DFT results

rhombohedral LaCu4P2 (R-3m, #166)
functional: LDA
atomic volume: 14.4 Å³/atom

tetragonal NaMn4Ge2 (P4/nmm, #129)
functional: r2SCAN
K_0: 42 GPa

trigonal MgAl28O42 (P3, #143)
functional: r2SCAN
net spin moment: 0.00 μB per atom

tetragonal BaTi8NbGa26AlO5 (I4mm, #107)
functional: r2SCAN
enthalpy of formation: -0.85 eV atom⁻¹

rhombohedral BaHfF6 (R-3, #148)
functional: r2SCAN
shear modulus: 26 GPa
Young's modulus of elasticity: 64 GPa

(130)-oriented orthorhombic AgHIF surface (Cmc21, #36)
functional: r2SCAN+rVV10
surface energy σ: 0.20 J/m²

chalcopyrite CuAlS2
functional: HSE06+D3
atomic volume: 17.9 Å³/atom
observed: volume = 18.38 Å³/atom (diffraction)

orthorhombic PbTcO3 (Cmc21, #36)
functional: r2SCAN
crystal density: 8.51 g/cc
cohesion energy: 4.99 eV atom⁻¹

tetragonal Ti5Re3OsPd (P4/mmm, #123)
functional: r2SCAN
crystal density: 12.13 g/cc
energy above the convex hull of competing phases: 10 meV per atom
cohesion energy: 6.41 eV atom⁻¹
DOS at the Fermi level: 0.48 per eV per atom

(001)-oriented tetragonal MgZr2N3 surface (I4/mmm, #139)
functional: r2SCAN
surface energy σ: 1.15 J/m²

rhombohedral Ba5Ag2(TeO6)(PO4)2 (R-3m, #166)
functional: the study of doping limits (r2SCAN, against HSE06's band edges)
E_CBM − E_pin for n-type doping: 2.37 eV

monoclinic Li2CdSnS4 (P21, #4)
functional: r2SCAN+rVV10
atomic volume: 23.2 Å³/atom
observed: Li2CdSnS4 (Pmn21): volume = 22.48 Å³/atom (296 K, diffraction)

monoclinic Sn6As4OS (Cm, #8)
functional: r2SCAN
remark: with spin-orbit coupling
energy above the convex hull of competing phases: 141 meV per atom

orthorhombic Y5Ir2Si2 (Pnma, #62)
functional: a learned potential, on a structure that the potential relaxed and DFT didn't
V_MLIP (MLIP-relaxed geometry, not DFT-relaxed): 22.47 Å³/atom
MLIP formation energy (MLIP-relaxed structure, no DFT relaxation): -0.767 eV atom⁻¹
MLIP energy above competing phases (MLIP-relaxed structure, no DFT relaxation): 94 meV per atom

HfTi2N3 (P-3m1)
functional: r2SCAN
enthalpy of formation: -1.90 eV atom⁻¹

orthorhombic ScSeCl (Pmmn, #59)
functional: r2SCAN+D4
shear modulus: 18 GPa
Young's modulus of elasticity: 45 GPa

monoclinic Yb2ScTaO6 (P21/c, #14)
functional: r2SCANh
theoretical smallest direct gap: 1.07 eV
crystal density: 9.09 g/cc
energy above the convex hull of competing phases: 5 meV per atom

tetragonal Mg2Ir5AlB2 (P4/mbm, #127)
functional: r2SCAN
atomic volume: 12.8 Å³/atom

Ti2W7N10 (I4/mmm)
functional: r2SCAN
K_0: 342 GPa

tetragonal ZnAlON (P42/m, #84)
functional: HSE06
theoretical band gap E_g: 3.60 eV

(101)-oriented tetragonal Be5Sb2Te4 surface (I-4m2, #119)
functional: r2SCAN+rVV10
remark: may be polar
surface energy σ: 0.65 J/m²

(001)-oriented tetragonal Ti4NiCd2 surface (I4/mmm, #139)
functional: r2SCAN
surface energy σ: 0.92 J/m²

rhombohedral Co2O3 (R-3c, #167)
functional: r2SCAN+U
K_0: 276 GPa

(010)-oriented monoclinic ordered NaBa1.5Ca2.5B3N6 surface (P2/m, #10)
functional: r2SCAN
surface energy σ: 0.98 J/m²

trigonal Mg9W12(OH)2S24Cl16 (P3, #143), N_S
functional: the study of a defect (r2SCAN+rVV10, along one configuration coordinate)
FWHM of the defect emission band at 300 K: 0.15 eV

rhombohedral RbGa3O5 (R-3c, #167), H_i
functional: the study of a defect (r2SCAN, against HSE06's band edges)
mid-gap defect formation energy in the most favourable chemical-potential limit: 0.06 eV

cubic K2HgTe (Fm-3m, #225), neutral v_Te, Te-rich limit
functional: r2SCAN+rVV10
defect formation enthalpy ΔH_f: 3.70 eV

Nb4O9(O2) (P1)
functional: derived from HSE06, and from the study of self-trapping (r2SCAN, with the carrier's self-interaction removed), with any spin-orbit correction
theoretical conduction band minimum relative to the small hole polaron level, with any spin-orbit correction to E_g: 1.54 eV

monoclinic Sc4V6C9 (Cm, #8), compare: mixture
functional: LDA
volume in the local-density approximation: 10.10 Å³/atom
LDA formation energy: -0.569 eV atom⁻¹

rhombohedral Ti5Mo2Zn2C6 (R3m, #160)
functional: r2SCAN
theoretical band gap E_g: 0.00 eV

(111)-oriented orthorhombic Cs3Zn3As2P surface (Cmcm, #63)
functional: r2SCAN
surface energy σ: 0.33 J/m²

(001)-oriented orthorhombic GaVI2Br surface (Pnma, #62)
functional: r2SCAN+rVV10
semilocal EA: 3.29 eV
semi-local DFT ionization potential (IP): 5.00 eV